First-principles data

We ran DFT (PBEsol) on HfO$_4$Sn [No. 109] and found that its average electron effective mass is 0.32 mₑ.
When B1 BaTe (+2% (001) biaxial strain) is calculated with revPBE (remark: doubtful), the average electron effective mass is 0.29 mₑ.
We ran DFT-LDA on AlBP$_2$ [No. 156] (-0.5% (11$\bar{2}$0) biaxial strain) (remark: doubtful: the gap is so narrow that the bands may be inverted) and found that its average electron effective mass is 0.28 mₑ.
When zincblende InP (-1.5% (001) biaxial strain) is calculated with vdW-DF-C09, the average electron effective mass is 0.04 mₑ. Measurements on unstrained InP (F-43m) find an electron mass of 0.077 m_e (at Γ).
We ran DFT (PBEsol) on KMg$_4$Na$_3$Sb$_4$ [No. 107] (remark: doubtful) and found that its average electron effective mass is 0.57 mₑ.
We ran r2SCAN meta-GGA on wurtzite ZnS [P63mc] (-2% biaxial strain in the (0001) plane) and found that its average electron effective mass is 0.20 mₑ. In experiments on unstrained ZnS (P63mc), the electron mass is 0.28 m_e (experimental value quoted from Madelung's 1992 compilation).
We ran mBJ on antifluorite Na$_2$O and found that its average electron effective mass is 0.54 mₑ.
We ran DFT (PBEsol) on Al$_2$AsBP$_2$ [No. 156] and found that its average electron effective mass is 0.34 mₑ.
We ran DFT (PBEsol) on CdPbSe$_2$ [No. 115] and found that its average electron effective mass is 0.29 mₑ.
We ran DFT (PBEsol) on hafnon (HfO$_4$Si) (under 12 GPa pressure) (remark: doubtful) and found that its average electron effective mass is 1.54 mₑ.
We ran PW91 on zinc-blende AlP [F-43m] and found that its average electron effective mass is 0.33 mₑ.
We ran DFT-LDA on 3R-AlCuO$_2$ and found that its average electron effective mass is 0.72 mₑ.
We ran r2SCAN meta-GGA on strontiofluorite (F$_2$Sr) (under biaxial strain of +1.5% in the (110) plane, other dimensions fixed) and found that its average electron effective mass is 0.52 mₑ.
When rocksalt SeSr (-0.8% axial strain in the [110] direction) is calculated with r2SCAN+D3(BJ) (remark: doubtful), the average electron effective mass is 0.39 mₑ.
When antifluorite Na2Se [Fm-3m] is calculated with PBE+D3, the average electron effective mass is 0.23 mₑ.
When INa [No. 225] (under 1.5 GPa pressure) is calculated with r2SCAN meta-GGA, the average electron effective mass is 0.28 mₑ.